Computed values

Hf$_{2}$Zr$_{3}$N$_{4}$ [P$\bar{3}$m1], -1.5% (0001) biaxial strain
functional: r²SCAN-L
remark: doubtful: the average over energy may be far from the value at the Fermi level itself, and can even change the other way
near-Fermi-level density of states (DOS, window half-width ≈ 0.2 eV): 0.388 states/eV per atom

PtNiGe$_{2}$ [Pm]
functional: PET-OMat-S (machine-learned potential)
cell volume per atom: 15.3 Å3/atom

Mn$_{3}$Si [Fm$\bar{3}$m], -0.5% (001) biaxial strain
functional: PBEsol
remark: doubtful
cell volume per atom: 10.7 Å3/atom
observed: unstrained Mn3Si (Fm-3m): volume = 11.71 Å³/atom (diffraction)

CuAl2-type Cr$_{2}$B
functional: LDA
near-Fermi-level density of states (DOS, window half-width ≈ 0.2 eV): 0.891 states/eV per atom

CaFeGe$_{2}$ [Cmcm]
functional: mBEEF
theoretical bandgap energy: 0.00 eV

CoPt$_{3}$Al$_{12}$ [P4/mmm], -1.5% (001) biaxial strain
functional: HSE06
theoretical bandgap energy: 0.00 eV

TaMoN$_{2}$ [P$\bar{6}$m2]
functional: PET-OMat-S (machine-learned potential)
bulk elastic modulus: 353 GPa

ordered Ta$_{1.25}$Nb$_{0.75}$MnIn [I4mm], P = 7.5 GPa
functional: HSE06
theoretical bandgap energy: 0.00 eV

Ti3Mo5 [P4/mmm]
functional: HSE06
theoretical bandgap energy: 0.00 eV

BaSrHfS$_{4}$ [Cmcm]
functional: HSE06
theoretical bandgap energy: 1.52 eV

La4NiPdN4 [Cmmm]
functional: HSE06
theoretical bandgap energy: 0.00 eV

LiAgCrO$_{4}$ [I$\bar{4}$], same cell size and shape as LiAgMoO$_{4}$
functional: MACE-MPA-0 (machine-learned potential)
bulk elastic modulus: 22 GPa

SrMgPd$_{2}$Zn [I$\bar{4}$m2]
functional: LDA (VWN)
near-Fermi-level density of states (DOS, window half-width ≈ 0.2 eV): 0.362 states/eV per atom

LaLuAl$_{2}$O$_{6}$ [P$\bar{3}$m1]
functional: HSE06
theoretical direct gap E$_{g}$,dir: 5.419 eV
median photon energy hν for optical transitions: 11.65 eV

CoPtNi$_{2}$ [I$\bar{4}$m2]
functional: TM
net magnetization: 0.89 μ_B/atom

FeCoPt [Pnma]
functional: r2SCAN
cell volume per atom: 12.9 Å3/atom

Pt8Li [I4/mmm]
functional: HSE06
E$_{f}$: -0.23 eV atom⁻¹

BaAg2TiTeS2Se [P1]
functional: LDA
electron band mass: 1.30 m_0

TaCu$_{6}$Al$_{5}$ [Cmmm]
functional: r²SCAN+SOC
theoretical bandgap energy: 0.00 eV

AgGaS$_{2}$ [R$\bar{3}$m], +2.25% shear, axes [11$\bar{2}$0] and [1$\bar{1}$00]
functional: PBEsol
electron band mass: 0.30 m_0

ordered Mg$_{1.5}$Zn$_{0.5}$SnO$_{3}$ [P4mm], P = 3 GPa
functional: HSE06+D3
cell length a: 3.850 Å
c: 11.78 Å
volumetric mass density: 4.487 g/cm^3
mean nearest-neighbour distance: 2.010 Å
shortest O–neighbor distance in the first coordination shell: 1.926 Å
longest O bond length in the first coordination shell: 2.194 Å

B$_{2}$Al$_{3}$AsSb$_{4}$ [Cm]
functional: PET-OMat-S+D3(BJ) (machine-learned potential)
Hill shear modulus: 36.70 GPa
E$_{Hill}$: 93.70 GPa
polycrystalline Poisson's ratio ν (Hill average): 0.277
Vickers hardness (empirical model): 5.542 GPa
longitudinal sound velocity v$_{l}$ (polycrystalline): 5.000 km s⁻¹
polycrystalline transverse sound velocity: 2.779 km s⁻¹

Y$_{3}$ZrO [Pm$\bar{3}$m]
functional: HSE06
theoretical bandgap energy: 0.00 eV

AgGe$_{2}$Te$_{3}$ [C2/c], -1% (010) biaxial strain
functional: PBEsol
near-Fermi-level density of states (DOS, window half-width ≈ 0.4 eV): 0.418 states/eV per atom
E$_{strained}$ − E$_{unstrained}$: 1.691 meV per atom
mean in-plane normal stress in the tension-positive convention: -1.024 GPa

Nb$_{8}$Fe [I4/mmm]
functional: OFR2
theoretical bandgap energy: 0.00 eV

Hf$_{3}$Co$_{2}$Cu$_{3}$ [P$\bar{6}$2m]
functional: SevenNet-0 (machine-learned potential)
remark: doubtful: it relaxed to a cell whose proportions differ from the given one's by over 8%
lowest zone-center optical phonon frequency (negative if imaginary): 71.09 cm⁻¹

La$_{4}$BiTe$_{3}$ [Cmmm]
functional: r2SCAN
near-Fermi-level density of states (DOS, window half-width ≈ 0.2 eV): 0.572 states/eV per atom

ZnS [P63mc], at 7.5 GPa
functional: PBEsol
electron band mass: 0.18 m_0
observed: ZnS (phase not stated) at ambient pressure: electron mass = 0.28 m_e (300 K)

CdPb$_{4}$S$_{5}$ [I4/mmm]
functional: M06
theoretical bandgap energy: 1.78 eV

TaSn$_{3}$SSe$_{7}$ [P3m1], (0001) plane strained biaxially by +1%, remaining dimensions unchanged
functional: HSE06+D3(BJ)
theoretical bandgap energy: 0.00 eV

IrCo$_{2}$Cu$_{2}$Al [Imm2], P = 6 GPa
functional: HSE06
net magnetization: 0.78 μ_B/atom

SnHgAu2SSe3 [Cm, monoclinic]
functional: HSE06
theoretical direct gap E$_{g}$,dir: 0.236 eV